DFT results

Within MACE-MPA-0 (machine-learned potential), SnGeSi4N8 in Pm is found to have a min. optical phonon freq. at Γ (imag. as negative) of 95.21 cm⁻¹.
Within LDA, monoclinic ordered WS1.25Se0.75 in Pm (Pm-type order, 18% pairs of dissimilar atoms) (remark: doubtful: it includes the strain energy of another functional's geometry) is found to have a ΔHf of -0.9 eV per atom.
Co4GeTi in P-6m2 (at 5 GPa) was studied in PBE, where its density of states within about 0.2 eV of the Fermi energy equals 1.018 states/eV per atom.
Within PBE, NbMnP in Pnma (-2% uniaxial strain along [010]) is found to have a total magnetic moment per atom of 0.4 Bohr magnetons per atom.
ZnTe in F-43m (-3% biaxial strain in the (110) plane) was studied in r2SCAN+D3(BJ), where its E_strained − E_unstrained equals 16.63 meV per atom and its avg. in-plane stress (+ = tension) equals -3.218 GPa.
GaFeO3 in R32 (+2.4% biaxial strain in the (11-20) plane, other dimensions held) was studied in PBE (remark: not the ground state), where its average distance from each atom to its closest neighbor equals 1.987 angstrom, its shortest Ga nearest-neighbour distance equals 1.970 angstrom and its longest Ga bond length in the first coordination shell equals 2.174 angstrom.
Measurements on Al0.5In0.5P (alloy, F-43m) find a smallest direct gap of 2.61 eV (film, 6e+17 carriers per cm³, p-type cladding layer in laser structure, photoreflectance). CuPt-ordered InAlP2 in R3m was studied in HSE06, where its calculated direct band gap equals 2.494 eV.
monoclinic KLiCoO2 in C2/m was studied in PBE+U, where its ΔHf equals -1.6 eV per atom.
Experimentally, Ba0.5Sr0.5TiO3 (alloy, Pm-3m) has an optical gap of 3.2 eV (film, spin-coated at 8000 rpm on Si, annealed at 850 C, Tauc plot from reflectance). BaSrTi2O6 in P4/mmm (+1.5% shear strain between [110] and [001]) was studied in GLLB-SC, where its calculated band-gap energy equals 3.8 eV.
monoclinic NbMo3As4 in Pm was studied in PBEsol, where its cell length a equals 5.987 angstrom, its unit-cell parameter b equals 3.378 angstrom, its unit cell dimension c equals 6.431 angstrom, its crystallographic density Dx equals 8.688 g/cm^3, its average distance from each atom to its closest neighbor equals 2.529 angstrom and its angle between the a and c axes of the conventional cell equals 90.20 degrees.
As measured, unstrained GaAs (F-43m) has a volume of 22.59 Å³/atom (diffraction). Within GFN1-xTB (tight binding), wurtzite gallium monoarsenide in P63mc (+1.5% strain applied along the [0001] axis) is found to have an average volume per atom of 24 Å³/atom.
AsNbO4 in Pna21 (+2.4% uniaxial strain along [001], other dimensions held) was studied in PBE, where its calculated direct band gap equals 2.824 eV.
Within r2SCAN, triclinic Sn2Ge2SeS2Te in P1 is found to have a direction-averaged hole mass mh (harmonic mean) of 0.500 mₑ.
Within PBEsol, wurtzite cadmium(II) selenide (-2% strain applied along the [0001] axis) is found to have a min. optical phonon freq. at Γ (imag. as negative) of 31.65 cm⁻¹.
cubic NaHg2 in Fd-3m was studied in r2SCAN, where its density of states within about 0.2 eV of the Fermi energy equals 0.373 states/eV per atom.
orthorhombic Ti2TaMoSi4 in Pmm2 was studied in r2SCAN, where its ΔHf equals -0.4 eV per atom.
Within PBE+D3(BJ), monoclinic ordered TiS1.75Te0.25 in Pm ((001) plane strained biaxially by +2%) is found to have a longest Ti bond length in the first coordination shell of 2.533 angstrom and a strain along the (001) plane normal of -1.825 %.
In experiments on GaP (F-43m), the volume is 20.24 Å³/atom (diffraction). wurtzite gallium monophosphide was studied in PBEsol, where its average volume per atom equals 20 Å³/atom.
Within PBE, tetragonal BaZnNF in P4/nmm is found to have an average volume per atom of 16 Å³/atom.
B2NP in R3m was studied in LDA, where its bulk modulus B equals 229 GPa.
Within GLLB-SC, orthorhombic SnGeSeTe in Pmn21 (+1.5% axial strain along [100] at fixed cross-section) is found to have a calculated direct band gap of 0.901 eV.
trigonal FeCoNi in P3m1 (under +2.4% shear between [0001] and [1-100]) was studied in RPBE, where its calculated band-gap energy equals 0.0 eV.
trigonal InGaAsSb in P3m1 (+1% biaxial strain in (0001), no Poisson relaxation) was studied in PET-MAD-S 1.6 (machine-learned potential), where its E_strained − E_unstrained equals 2.004 meV per atom and its avg. in-plane stress (+ = tension) equals 1.084 GPa.
Within revPBE, tetragonal HfTi2O6 in I4/mmm (remark: doubtful: it includes the strain energy of another functional's geometry) is found to have a ΔHf of -2.7 eV per atom.